Q: What does SevenNet-l3i5 (machine-learned potential) give for MgCdTe2 [R3m] (on the lattice of MgZnTe2) (remark: without LO-TO splitting)?
A: The highest Γ-point phonon frequency is 277 cm⁻¹.

Q: What does GFN1-xTB (tight binding) give for wurtzite InN [P63mc] (-3.6% biaxial strain in the (11-20) plane) (remark: without LO-TO splitting)?
A: The highest Γ-point phonon frequency is 450 cm⁻¹.
When InN (F-43m) is measured, the highest zone-centre phonon is 457 cm⁻¹ (film, Raman scattering).

Task: estimate the LDA result for tetragonal Ge<sub>4</sub>Si [#119] (remark: without LO-TO splitting).
Answer: highest Γ-point phonon frequency 406 cm⁻¹

Task: estimate the PBEsol result for tetragonal O<sub>4</sub>PY (remark: without LO-TO splitting).
Answer: highest Γ-point phonon frequency 1031 cm⁻¹
In the lab, O4PY (I41/amd) shows a highest zone-centre phonon of 1056 cm⁻¹ (295 K, micro-Raman).

Q: What does SevenNet-0 (machine-learned potential) give for trigonal Hg<sub>2</sub>SeTe [#156] (remark: without LO-TO splitting)?
A: The highest Γ-point phonon frequency is 144 cm⁻¹.

Task: estimate the LDA result for 2H-GaSb (+2% biaxial strain parallel to (10-10)) (remark: without LO-TO splitting).
Answer: highest Γ-point phonon frequency 225 cm⁻¹
In the lab, unstrained GaSb (zinc blende, F-43m) shows a highest zone-centre phonon of 225.6 cm⁻¹ (Raman scattering).

Task: estimate the PBEsol result for monoclinic BiIn<sub>2</sub>S<sub>4</sub>Sb [#12] (remark: without LO-TO splitting).
Answer: highest Γ-point phonon frequency 218 cm⁻¹

Task: estimate the PET-OMat-S+D3(BJ) (machine-learned potential) result for orthorhombic CdO<sub>3</sub>Zn<sub>2</sub> [#36] (+1% biaxial strain parallel to (001)) (remark: without LO-TO splitting).
Answer: highest Γ-point phonon frequency 511 cm⁻¹